Simulation summary

Compound, Symmetry, Case, Functional, Remark, Result, measured
Sc2GaAlN4, #156, -, r²SCAN, -, atomic volume 12.7 Å^3/atom, -
SrTaN2, R-3m, on the lattice of CaTaN2, PET-OMat-S (machine-learned potential), without LO-TO splitting, highest optical phonon frequency at Γ 636 1/cm, -
TaCoGe, P4/nmm, -0.75% uniaxial strain along [001], HISS, -, density of electronic states g(E) within roughly 0.2 eV on either side of the Fermi level 0.215 states/eV per atom; strain energy per atom 0.813 meV atom⁻¹; applied uniaxial stress (σ > 0 for tension) -2.640 GPa, -
Hf2MoRu, #123, -, DFT-LDA, -, E_form -0.38 eV/atom, -
Ca2IrAgC, P4/mmm, -, HSE, -, density of electronic states g(E) within roughly 0.2 eV on either side of the Fermi level 0.332 states/eV per atom; G_Hill 43.90 GPa; Young's modulus (Voigt–Reuss–Hill average) 111.0 GPa; elastic constant C11 126.3 GPa; elastic constant C12 17.29 GPa; elastic constant C13 25.06 GPa, -
Ba2CaSnTe4, P2/m, -, GGA-PBEsol, doubtful, directionally averaged hole effective mass (harmonic mean) 0.623 m_0, -
CuAl2AsS2, #119, -, WC, without LO-TO splitting, highest optical phonon frequency at Γ 446 1/cm, -
LaCuAl3, #107, on the lattice of LaAuAl3, HSE, -, density of electronic states g(E) within roughly 0.2 eV on either side of the Fermi level 0.237 states/eV per atom, -
Fr2CuAgO4, #38, +1% uniaxial strain along [100], r²SCAN, without LO-TO splitting, highest optical phonon frequency at Γ 629 1/cm, -
In2Al5P7, #160, -, GGA-PBEsol, -, ε(0) 11.3, -
NiPbO3, #161, -, GGA-PBEsol, "doubtful: the cells may be in different spin or electronic states, so their differences needn't come from the stated change", density of electronic states g(E) within roughly 0.2 eV on either side of the Fermi level 0.440 states/eV per atom, -
Be3HgS3Se, #160, -, GGA-PBEsol, -, conduction-band effective mass 0.16 m_0, -
CdZn2SeTe2, #3, +2.4% uniaxial strain along [010], SCAN+rVV10, -, calculated direct band gap 0.720 eV, -
Zr3Rh2AuAl3, #189, -, vdW-DF-cx, -, E_form -0.78 eV/atom, -
cubic perovskite CaNbO3, -, -, RPA@r2SCAN, doubtful: it includes the strain energy of another functional's geometry, E_form -2.88 eV/atom, -
Y2SSe2, #166, -, DFT-LDA, -, E_form -1.97 eV/atom, -
ottemannite Sn2S3, #62, -0.5% biaxial strain in the (001) plane, r2SCAN+rVV10, -, calculated direct band gap 0.940 eV, -
SrMoF6, #149, -, N12-SX, -, magnetization M 0.25 μB/atom, -
K2PI5, I4mm, -, r²SCAN, -, average ε∞ 4.268; directionally averaged long-wavelength refractive index 2.066; birefringence Δn (ne − no) -0.312, -
CdSnO3, #167, -, r2SCAN+rVV10, -, directionally averaged hole effective mass (harmonic mean) 2.099 m_0; total energy with respect to the R-3 structure 15.59 meV atom⁻¹, -
CaAu2Al, #166, -, DFT-LDA, -, density of electronic states g(E) within roughly 0.2 eV on either side of the Fermi level 0.465 states/eV per atom; average Fermi velocity 7.740 10⁵ m/s, -
orthorhombic CuGeO3, -, -0.5% uniaxial strain along [010], CHGNet 0.3.0+D3(BJ) (machine-learned potential), not the ground state; without LO-TO splitting, highest optical phonon frequency at Γ 685 1/cm, "unstrained CuGeO3 (orthorhombic, Pmma): highest zone-centre phonon 880 cm⁻¹ (powder, 300 K, FT-Raman spectroscopy)"
BeZnGe2As4, #82, -, PET-MAD-S 1.6+D3(BJ) (machine-learned potential), -, lowest optical phonon frequency at Γ (imaginary shown as negative) 90.45 1/cm, -
TiAu4, #87, "+1.5% uniaxial strain along [100], other dimensions held", HSE, -, density of electronic states g(E) within roughly 0.2 eV on either side of the Fermi level 0.330 states/eV per atom; strain energy per atom 2.194 meV atom⁻¹; applied uniaxial stress (σ > 0 for tension) 2.817 GPa, -